DFT results

HSE06@PBE run on ZnTe (space group F-43m), (110) surface, 8.7 Å film finished: valence band maximum below the vacuum level = 5.73 eV [experiment: ionisation energy 5.76 eV ((110) face)]
optB88-vdW run on Cd₃MgO₄ (space group Amm2), (010)-oriented surface, 8.7 Å thick film (remark: doubtful: the cells may differ in a second way, such as a distortion that only some of them made, so their differences needn't come from the stated change) finished: valence band maximum below the vacuum level = 5.58 eV
vdW-DF-C09 run on BP (space group P63/mmc), sheet, 2 layers finished: valence band maximum below the vacuum level = 5.36 eV
PBEsol run on chalcopyrite CuInSe2 (space group I-42d), (110) surface, 4.2 Å film finished: valence band maximum below the vacuum level = 5.36 eV [experiment: CuInSe2 (I-42d): ionisation energy 5.65 eV (single crystal, (011) face, photoelectron spectroscopy)]
PBE run on Ga₆S₃SeTe₂, atomically thin sheet (remark: doubtful) finished: valence band maximum below the vacuum level = 5.83 eV
HSE06 run on MoO₆W (space group Amm2), atomically thin sheet, 1-layer (remark: doubtful) finished: valence band maximum below the vacuum level = 9.66 eV
PBEsol run on HfS₆SnZr, atomically thin sheet finished: valence band maximum below the vacuum level = 6.50 eV
PBE+U run on Fe₂O₃ (space group R3̄c), (0001)-oriented surface, 8.9 Å thick film (remark: doubtful) finished: valence band maximum below the vacuum level = 2.57 eV [experiment: Fe2O3 (hematite (alpha, corundum type), R-3c): ionisation energy 6.6 eV (film, photoelectron spectroscopy)]
PBEsol run on BiInSb₄Se₆Te₃, atomically thin sheet (remark: doubtful) finished: valence band maximum below the vacuum level = 5.37 eV
HSE06 run on Al₂NP (space group P3m1), (112̄0)-oriented surface, 8.7 Å thick film finished: valence band maximum below the vacuum level = 5.54 eV
HSE06@PBE run on Sn2SiGeS8, sheet finished: valence band maximum below the vacuum level = 7.01 eV
HSEsol run on Sb2S2BrI, sheet finished: valence band maximum below the vacuum level = 6.20 eV
PBE run on Mg₄S₅Zn (space group C2/m), (100)-oriented surface, 15.9 Å thick film finished: valence band maximum below the vacuum level = 5.00 eV
HSE06@PBE run on AlBN₂ (space group R3m), (112̄0)-oriented surface, 7.2 Å thick film finished: valence band maximum below the vacuum level = 5.76 eV
PBE run on Ge₂SSe, atomically thin sheet finished: valence band maximum below the vacuum level = 4.67 eV
HSE03 run on GeSi₂ (space group P3m1), (112̄0)-oriented surface, 5.9 Å thick hydrogen-passivated film finished: valence band maximum below the vacuum level = 5.11 eV
PBE+D3(BJ) run on zinc-blende AlP (space group F-43m), (110) surface, 7.8 Å film finished: valence band maximum below the vacuum level = 5.76 eV
PBE run on AlAs₂Ga₃P₂ (space group Cm), (010)-oriented surface, 9.9 Å thick film finished: valence band maximum below the vacuum level = 5.20 eV
r2SCAN run on GeSb₂Se₄ (space group R3m), atomically thin sheet, 1-layer (remark: doubtful) finished: valence band maximum below the vacuum level = 5.81 eV
PBE+D3(BJ) run on InGaS2 (space group R3m), sheet, 2 layers (remark: doubtful) finished: valence band maximum below the vacuum level = 5.69 eV
PBEsol run on Cd₃S₅Zn₂ (space group Cm), (010)-oriented surface, 5.9 Å thick film finished: valence band maximum below the vacuum level = 5.89 eV
PBEsol run on CdHgS2 (space group R3m), (11-20) surface, 8.3 Å film finished: valence band maximum below the vacuum level = 5.78 eV
optB88-vdW run on ε-InSe, atomically thin sheet, 2 monolayers finished: valence band maximum below the vacuum level = 5.94 eV
PBE run on B2 IK, (110)-oriented surface, 12.3 Å thick film finished: valence band maximum below the vacuum level = 5.04 eV [experiment: IK (Fm-3m): ionisation energy 7 eV (approximate intrinsic photoelectric threshold, photoemission threshold)]